DFT results

## ZrTiSi2 [No. 47]
DFT (r2SCAN) results
DOS within ~0.2 eV of E_F: 0.458 states/eV per atom
avg. Fermi velocity v_F: 4.953 10⁵ m/s

## Na2GeO3 [Cmc21], +3% biaxial strain in the (001) plane
DFT (r2SCAN) results
a-axis lattice constant: 11.18 Å
unit cell dimension b: 6.394 Å
lattice parameter c: 4.775 Å
density ρ: 3.242 g/cm³
average nearest-neighbor distance ⟨d_NN⟩: 1.958 Å
d_min(Ge–first shell): 1.736 Å
measured: Na2GeO3 (Cmc21): a = 10.85, b = 6.21, c = 4.91 Å (diffraction, on the paper's own axes); unstrained Na2GeO3 (orthorhombic, Cmc21): density = 3.31 g/cm³

## Zr5S8Se2 [No. 164]
PBE+D3(BJ) results
density ρ: 4.322 g/cm³
average nearest-neighbor distance ⟨d_NN⟩: 2.573 Å
a-axis lattice constant: 3.655 Å
lattice parameter c: 28.90 Å
average of the 6 shortest interatomic distances from the Zr site: 2.583 Å

## La3TiAl2O9 [No. 123], +2% biaxial strain in the (001) plane
DFT-PBEsol results
calculated band gap E_g: 0.0 eV

## BaMg2P2 [No. 164]
GW (G₀W₀@PBEsol) results
calculated smallest direct gap: 2.516 eV

## LiH2N [No. 113]
PBE+D3 results
remark: doubtful: it includes the strain energy of another functional's geometry
ΔE relative to I-4: 10.56 meV/atom

## Li2PtF6 [No. 136], +2% biaxial strain in the (001) plane
mBJ results
remark: doubtful
electron band mass: 3.14 m_0

## GeCrTe3, isolated sheet, +1.6% biaxial strain in its plane
DFT-PBEsol results
largest local spin magnetic moment μ_spin: 3.010 μ_B
elastic strain energy: 4.572 meV/atom
average in-plane stress σ_2D (+ tensile, − compressive): 1.154 N/m